| Crystal | Symmetry | System | measured | Method | Remark | Result |
|---|---|---|---|---|---|---|
| CdAs2O6 | P-31m | (11-20) surface, 4.9 Å film | - | PBEsol | - | VBM depth below vacuum 7.7 eV |
| Si6Ge3CSn2 | P1 | neutral V(Ge) center (next to 1 C), periodic cell with 36 atoms | - | PBEsol | - | largest displacement magnitude among host-lattice atoms 0.521 Å |
| 4H-ZnS | P63mc | (10-10) surface, 6.7 Å film | bulk ZnS (4H, P63mc): band gap 3.85 eV | HSE06@PBE | - | calculated direct band gap 3.281 eV |
| CoCuAl2 | P4/mmm | - | - | PET-OMat-S (machine-learned potential) | without LO-TO splitting | ω_max(Γ) 354 cm^-1 |
| Pb2SnGeCl8 | P2/m | - | - | PBEsol | doubtful: the cell and its end members may not have kept one structure | ΔH_mix relative to PbSnCl4 (R-3m) and PbGeCl4 (R-3m) 2.500 meV/atom |
| GaVC2 | P3m1 | - | - | revPBE | - | calculated VBM–CBM gap 0.0 eV |
| Ni2PI | Pmn21 | - | - | PBE | - | V/N 19 Å3/atom |
| rhombohedral MoS2 | - | freestanding sheet, 2 layers thick | - | LDA | - | reciprocal of the direction-averaged inverse hole effective mass 0.882 m0 |
| ScAlO3 | R3c | - | - | PBEsol | - | lowest optical-branch frequency at the BZ center (negative for an imaginary mode) 238.2 cm^-1 |
| WMoGe2Si2 | P4mm | (110) facet, 7.0 Å thick film | - | PET-OMat-S (machine-learned potential) | - | surface energy σ 1.7 J/m² |
| zinc-blende BeSe | - | neutral V(Se) center, periodic cell with 54 atoms | undoped BeSe (F-43m): band gap 4.0 eV | PBE+D3(BJ) | - | calculated maximum bandgap in the neighbourhood of the Fermi energy 2.336 eV; calculated energy separation between the highest filled and lowest empty states 2.336 eV |
| gamma-GaSe | R3m | sheet, 2 layers | - | PBE+D3(BJ) | - | ⟨dNN⟩ 2.461 Å; vertical height h between the lowest and highest atoms 12.75 Å; avg. interlayer spacing 7.941 Å |
| VCrMo2N4 | P-3m1 | (11-20) facet, 4.2 Å thick film | - | revPBE | doubtful | work function φ 3.6 eV |
| CdZnCl4 | P2/m | - | - | PET-OMat-S+D3(BJ) (machine-learned potential) | - | formation energy from the elements -1.3 eV atom⁻¹ |
| WMoN2 | R3 | - | - | optB86b-vdW | - | density of states within about 0.4 eV of the Fermi energy 0.451 states/eV per atom |
| alpha-quartz SiO2 | P3121 | F(O) center, site fraction 1/18 | - | WC | doubtful: it includes the strain energy of another functional's geometry | substitutional energy 3.1 eV |
| rutile VO2 | P42/mnm | - | - | WC | - | density of states within about 0.2 eV of the Fermi energy 0.495 states/eV per atom; near-EF spin polarization 85.72 %; largest local magnetic moment (spin contribution) 0.993 μ_B |
| K4ZnP2 | R-3m | (11-20) facet, 5.7 Å thick film | - | LAK | doubtful: it includes the strain energy of another functional's geometry | surface energy σ 0.3 J/m² |
| NbAs2 | C2/m | (100) facet, 16.3 Å thick film | - | revPBE | doubtful: it includes the strain energy of another functional's geometry | surface energy σ 1.3 J/m² |
| W4S3Se4Te | P3m1 | Bi substituting for Se (site 3 of 4), 1 in 12 | - | rev-vdW-DF2 | doubtful: the moment doesn't fit the electron count, so bands are partly filled on this k-mesh | calculated energy separation between the highest filled and lowest empty states 0.000 eV |
| KNa5S6 | Amm2 | neutral Na(S) center (site 1 of 2), 36-atom supercell, elemental reference states | - | MACE-MPA-0+D3(BJ) (machine-learned potential) | - | formation energy E_f 0.1 eV |
| beta-Sn3N4 | P63/m | - | Sn3N4 (γ, spinel, Fd-3m): band gap 1.55 eV | HSE06 | - | calculated direct band gap 1.400 eV |
| B2 LaHg | - | (110) facet, 16.6 Å thick film | - | PBE | - | surface energy σ 0.7 J/m² |
| α-GeS | - | freestanding sheet, 3 layers thick | GeS (orthorhombic layered, Pnma): ionisation energy 5.74 eV (XPS) | PBE0@PBE | - | VBM depth below vacuum 5.6 eV |